Co₂FeNi₂Pt in Cm, monoclinic, (2,2) superlattice | DFT (PBEsol) (remark: doubtful) | formation energy -0.1 eV per atom
CaMg2InO in P4/mmm | AM05 | DOS near E_F (about ±0.4 eV) 0.311 states/eV per atom
AgGaSSe in P4̄m2, tetragonal, (2,2) superlattice | B3LYP | computed energy gap 1.5 eV; vs experimental value: AgGaSSe (alloy, I-42d): band gap = 2.33 eV (nanostructure, UV-vis absorption edge extrapolation)
ordered CeAuSi₀.₅Ge₀.₅ in P3m1, trigonal, (1,1) superlattice | TM (remark: doubtful: it includes the strain energy of another functional's geometry) | formation energy -0.7 eV per atom
ordered Cs₀.₅Rb₀.₅Mg₀.₅Cd₀.₅Sb in Pm, monoclinic, (2,2) superlattice | PET-OMAD-S (machine-learned potential) | average volume per atom 34 A^3/atom
CdNY₃ in P4/mmm, tetragonal | WC | DOS near E_F (about ±0.4 eV) 0.979 states/eV per atom
Cs2AgCuTe2 in P-6m2 | r2SCAN meta-GGA | formation energy -0.7 eV per atom
CuGaTi₄Zn₆ in P2/m, monoclinic, (1,1) superlattice | PET-OMat-S (machine-learned potential) | average volume per atom 15 A^3/atom
NbS₂ (niobium(IV) sulfide) in R3m, rhombohedral | rVV10 | average volume per atom 20 A^3/atom
AuLa₂LiO₂STe in Pm, monoclinic, (2,2) superlattice | r2SCAN meta-GGA | hole effective mass (harmonic mean over directions) 0.540 m_e
As₅Sb in Cm, monoclinic | PET-OMAD-S (machine-learned potential) | average volume per atom 22 A^3/atom
ordered Hf₀.₅Ti₀.₅Cr₂ in Pmma, orthorhombic, (2,2) superlattice | DFT (PBEsol) | incompressibility 209 GPa
Cu₂MgSnTe₄ in P4̄2m, tetragonal | PET-MAD-S 1.6 (machine-learned potential) | formation energy -0.4 eV per atom
ordered K₀.₅Rb₀.₅GdSeS in P2/m, monoclinic, (1,1) superlattice | PBEsol+SOC | largest on-site spin moment 6.734 μ_B | largest magnitude of the atomic orbital moment μ_L 0.034 μ_B
Ta2Mo3W3 in Pmmm, 1 + 1 superlattice | DFT (PBEsol) | formation energy -0.1 eV per atom
Fe₂Ge₃Mn₄Pb₃ in Pmmm, orthorhombic, (1,1) superlattice | DFT (PBEsol) | average volume per atom 17 A^3/atom